Calculated properties

TiWO$_5$ (space group Pmn2$_1$), -1.5% isotropic strain within the (100) plane
functional: PET-OMat-S (machine-learned potential)
mean atomic volume: 13 Å3/atom

GeSi$_5$ (space group P3m1), -2% strain applied along the [0001] axis
functional: PET-OMAD-S (machine-learned potential)
strain energy per atom: 3.644 meV per atom
uniaxial tensile stress (negative in compression): -2.884 GPa

Rb2K2Se3S3 (space group Cm)
functional: PBE+D3(BJ)
formation enthalpy: -0.9 eV atom⁻¹

Ga$_2$Pt (space group P4/mmm)
functional: LDA
N(E) within ~0.2 eV of E$_F$: 0.498 states/eV per atom
mean Fermi velocity ⟨v$_F$⟩: 7.221 10⁵ m/s

Ba$_3$Zr$_2$S$_7$ (space group I4/mmm), -2.4% isotropic strain within the (001) plane
functional: PET-MAD-S 1.6 (machine-learned potential)
mean atomic volume: 26 Å3/atom
experimental value: unstrained Ba3Zr2S7 (I4/mmm): volume 26.55 Å³/atom (295 K, diffraction)

ordered CuIn$_{0.5}$Al$_{0.5}$S$_2$ (space group P$\bar{3}$m1)
functional: MACE-MPA-0 (machine-learned potential)
formation enthalpy: -0.5 eV atom⁻¹

ordered Si$_{2.5}$Sn$_{0.5}$C$_2$ (space group R3m), pressurized to 5 GPa
functional: PBEsol
mean atomic volume: 13 Å3/atom

La-123 (space group Pmmm)
functional: r2SCAN
unit-cell edge length a: 3.881 Å
b-axis length: 3.926 Å
unit-cell edge length c: 11.76 Å
crystallographic density D$_x$: 6.638 g/cc
average nearest-neighbor distance: 2.105 Å
minimum distance from La to its nearest neighbors: 2.499 Å
experimental value: a = 3.923, c = 11.782 Å (La-123 structure, X-ray diffraction, on the paper's own axes)

B$_2$NAs (space group P$\bar{3}$m1)
functional: GFN1-xTB (tight binding)
mean atomic volume: 10 Å3/atom

PtPdSi2 (space group P21/m), -2% biaxial strain in the (010) plane
functional: PBEsol
unit-cell edge length a: 5.432 Å
b-axis length: 3.642 Å
unit-cell edge length c: 5.859 Å
crystallographic density D$_x$: 10.25 g/cc
average nearest-neighbor distance: 2.409 Å
minimum distance from Pd to its nearest neighbors: 2.405 Å

indium(III) phosphide
functional: GW (G₀W₀@PBE)
theoretical band gap: 1.3 eV
experimental value: band gap 1.35 eV (300 K)

carbon (space group Fd$\bar{3}$m), +3.6% isotropic strain within the (001) plane
functional: PBEsol
mean atomic volume: 6 Å3/atom
experimental value: unstrained C (Fd-3m): volume 5.67 Å³/atom (323 K, diffraction)

hafnium mononitride (space group P6$_3$/mmc), P63/mmc starting geometry
functional: PBEsol
formation enthalpy: -1.9 eV atom⁻¹
experimental value: HfN (Fm-3m): formation enthalpy -374 kJ/mol (298 K)

BiRu$_2$AsO$_6$ (space group R3), +1% isotropic strain within the (0001) plane
functional: PBEsol
unit-cell edge length a: 5.682 Å
unit-cell edge length c: 12.51 Å
crystallographic density D$_x$: 8.290 g/cc
average nearest-neighbor distance: 2.039 Å
minimum distance from As to its nearest neighbors: 1.997 Å
first-shell As bond distance (max.): 1.997 Å

Fe$_2$Ni$_3$ (space group R$\bar{3}$m)
functional: EAM (force field)
lowest Γ-point phonon frequency excluding acoustic modes (imaginary reported as negative): 76.85 cm^-1

TiSiO4 (space group P-6m2)
functional: r2SCAN
remark: doubtful
hole effective mass (harmonic mean over directions): 1.695 m_e

CeCu2Ge2 (space group I4/mmm)
functional: PBE
net magnetization: 0.1 μB/atom

dicobalt phosphide (space group Fm$\bar{3}$m), under biaxial strain of +2.25% in the (001) plane, other dimensions fixed
functional: LDA
remark: without LO-TO splitting
highest optical phonon frequency at Γ: 406 cm^-1

AlAsS$_2$Se$_2$ (space group P$\bar{4}$), +2% strain applied along the [110] axis
functional: PBE+D3(BJ)
remark: doubtful: the differences between the cells may be largely numerical noise or rounding
average electron effective mass: 0.75 m_e

Mg2OS (space group P-6m2), at 10 GPa
functional: CHGNet 0.3.0 (machine-learned potential)
mean atomic volume: 12 Å3/atom

CrMoN$_2$ (space group Pmm2)
functional: PBEsol
N(E) within ~0.2 eV of E$_F$: 0.613 states/eV per atom
mean Fermi velocity ⟨v$_F$⟩: 3.588 10⁵ m/s

RbKLa2Te4 (space group C2/m), +1% uniaxial strain along [001]
functional: MACE-MPA-0 (machine-learned potential)
mean atomic volume: 41 Å3/atom

LuTaO4 (space group P-4m2)
functional: PBEsol
remark: without LO-TO splitting
highest optical phonon frequency at Γ: 660 cm^-1

bismuth oxytelluride (space group I4/mmm), constrained to the Bi$_2$O$_2$Se lattice
functional: PBE+D3(BJ)
bulk modulus B: 112 GPa